First-principles data

compound  symmetry  theory  V/N [Å^3/atom]  lab value
ordered W0.5Mo0.5Si2  Cmme, orthorhombic  PET-OMAD-S (machine-learned potential)  13.3  -
TaMo  Pm-3m, cubic  PET-MAD-S 1.6 (machine-learned potential)  16.8  -
FeSi-type RhSn  -  GGA-PBEsol  16.9  volume 16.92 Å³/atom (diffraction)
ZrTiGeSi3  C2  GGA-PBEsol  15.5  -
ordered Ge0.5Si0.5O2  Pc, monoclinic  GGA-PBEsol  15.3  -
Pt4Ag4Mg3Pb  Pmm2  MACE-MPA-0 (machine-learned potential)  19.0  -
ScInO3  R-3, rhombohedral  GGA-PBEsol  12.1  -
Mg3As2P4  P-43m, cubic  PET-MAD-S 1.6 (machine-learned potential)  22.0  -
ordered CsAuBr1.5Cl1.5  Fmm2, orthorhombic  GGA-PBE  35.2  -
MoNi  P4/mmm, tetragonal  SevenNet-l3i5 (machine-learned potential)  13.2  -
AuCu3-type lanthanum tristannide  -  MACE-MPA-0 (machine-learned potential)  27.7  volume 27.17 Å³/atom (diffraction)
ordered GeS0.5Se0.5  Pmc21, orthorhombic  rVV10  23.7  -
CuAgBr2  R3m, rhombohedral  PET-OMAD-S (machine-learned potential)  24.9  -
ordered Mg0.5Zn0.5O  C2/m, monoclinic  rigid-ion Morse (force field)  9.3  -
ordered Ba0.5Sr0.25Ca0.25ZrO3  I4/mmm, tetragonal  GGA-PBE  14.7  -
diamond-cubic germanium  -  DFT-LDA  21.9  volume 22.64 Å³/atom (298 K, diffraction)